Simulation summary

| formula | symmetry | system | functional | remark | calculated E_gap [eV] | observed |
|---|---|---|---|---|---|---|
| LaSi2TaO8 (100) | #119 | 3.4 Å thick layer | HSE06 | - | 3.28 | - |
| thortveitite-type Cd2As2O7 (110) | - | 11.1 Å thick layer | PBEsol | - | 1.74 | - |
| MgCdZnTe3 (11-20) | #156 | 6.8 Å thick layer | PBE0@PBE | - | 3.25 | - |
| beta-GaS | P63/mmc | sheet, 3 layers | PBE+D3(BJ) | - | 1.88 | GaS (beta-GaS, hexagonal layered, P63/mmc): band gap = 2.44 eV (few layers, 10.3 nm, spectroscopic imaging ellipsometry) |
| Ga3Sc2AlN6 | #157 | - | HSEsol | - | 3.76 | - |
| delafossite AgInO2 | R-3m | - | vdW-DF-cx | - | 0.28 | band gap = 1.92 eV (α, delafossite) |
| beta-Sn (101) | - | 11.3 Å thick layer | PBE | - | 0.00 | bulk Sn (I41/amd): band gap = 0 eV (a metal, no gap) |
| GeSb2Se4 | #160 | - | rev-vdW-DF2 | - | 0.25 | - |
| Zn2SSe | #156 | - | HSE06@PBE | - | 2.79 | - |
| LaNi4Al | #187 | - | PBE | - | 0.00 | - |
| galena (PbS) | - | (110) face, 8.5 Å thick layer | rSCAN | - | 1.66 | bulk PbS (Fm-3m): band gap = 0.4 eV (298 K) |
| Pb2MgSeTe2 (110) | #107 | 9.4 Å thick layer | HSE06@PBE | - | 1.18 | - |
| Zn5SeTe4 (100) | #82 | 18.9 Å thick layer | HSE06@PBE | - | 2.01 | - |
| cubic Na2S (110) | - | 7.0 Å thick layer | PBE | - | 1.97 | - |
| Ge4Si (100) | #12 | slab thickness 17.1 Å, H-passivated | r2SCAN | doubtful: the cell's symmetry or starting geometry may have kept it from a lower structure | 1.10 | bulk Ge0.8Si0.2 (diamond, random alloy, Fd-3m): band gap = 0.85 eV (300 K) |
| ZnCdO2 | P4/mmm | - | PBEsol | - | 0.00 | - |